First-principles data

| Crystal | Space group | System | Functional | Remark | Result | measured |
|---|---|---|---|---|---|---|
| TaNiGa2 | I4/mmm | on the lattice of TaNiAl2 | GGA-PBE | - | magnetization M 0.00 μB/atom | - |
| AlNbO4 | P-4m2 | - | GGA-PBEsol | - | volume 9.7 Å³/atom | - |
| gray arsenic | R3̄m | under uniaxial strain of -1.2% in the [11̄00] direction | PBE+D3(BJ) | - | energy relative to the unstrained structure 0.993 meV atom⁻¹; σ (uniaxial, tension positive) -1.198 GPa | - |
| CSi₅ | P3̄m1 | - | MACE-MPA-0 (machine-learned potential) | - | volume 17.0 Å³/atom | - |
| GeSi₃ | Pmc2₁ | shear strain of +6.75% between the [001] and [100] directions | LDA | without LO-TO splitting | highest Γ-point phonon frequency 498 1/cm | Si0.75Ge0.25 (diamond-type random alloy, Fd-3m): highest zone-centre phonon = 502 cm⁻¹ (film, 300 K, Raman scattering) |
| Pb₂OSe | P4̄m2 | - | rev-vdW-DF2 | - | ρ_calc 8.835 g/cm^3; average distance from each atom to its closest neighbor 2.754 Å; unit-cell edge length a 4.853 Å; lattice constant c 4.065 Å; mean Se-site bond distance (CN = 4) 2.754 Å | - |
| PdNi₃ | Cmmm | under uniaxial strain of +0.5% in the [001] direction | PW91 | - | theoretical Eg 0.00 eV | - |
| Nb | Im-3m | - | GGA-PBEsol | - | volume 17.5 Å³/atom | volume = 17.98 Å³/atom (diffraction) |
| Sr₂Cu₅Cd₅ | P6̄m2 | - | SevenNet-l3i5 (machine-learned potential) | - | lowest optical-branch frequency at the BZ center (negative for an imaginary mode) 34.56 1/cm | - |
| Hf₃Ta₂Se₈Te₂ | P3m1 | - | LDA | - | near-Fermi-level density of states (DOS, window half-width ≈ 0.4 eV) 0.397 states/eV per atom | - |
| ScSbSe2Te | R3m | +0.75% uniaxial strain along [1-100] | r²SCAN+rVV10 | - | effective mass of electrons 0.66 mₑ | - |
| yttrium orthoaluminate (YAlO₃) | R32 | 4 GPa | GGA-PBE | - | theoretical lowest direct band-gap energy E_dir 4.314 eV | - |
| YCd₃ | Fm3̄m | 2 GPa | r²SCAN | - | unit-cell edge length a 7.064 Å; ρ_calc 8.031 g/cm^3; average distance from each atom to its closest neighbor 3.059 Å; minimum first-shell coordination distance d_min of Y 3.059 Å; longest Y bond length in the first coordination shell 3.059 Å; volume change -2.783 % | YCd3 (Fm-3m) at ambient pressure: a = 7.412 Å (diffraction) |
| CuAu-ordered AlInAs₂ | P4̄m2 | under uniaxial strain of +0.8% in the [110] direction | GLLB-SC | - | theoretical lowest direct band-gap energy E_dir 1.467 eV | - |
| CoZnO₂ | R3̄m | C2/m starting geometry | GGA-PBE | - | mean carrier speed at the Fermi energy 1.197 10⁵ m/s; spin polarisation near the Fermi level -99.84 %; largest local spin magnetic moment μ_spin 2.565 Bohr magnetons; energy difference ΔE with respect to the P3m1 phase 110.2 meV atom⁻¹ | - |
| YCuOS | Pmm2 | 15 GPa | GGA-PBEsol | - | volume 14.7 Å³/atom | - |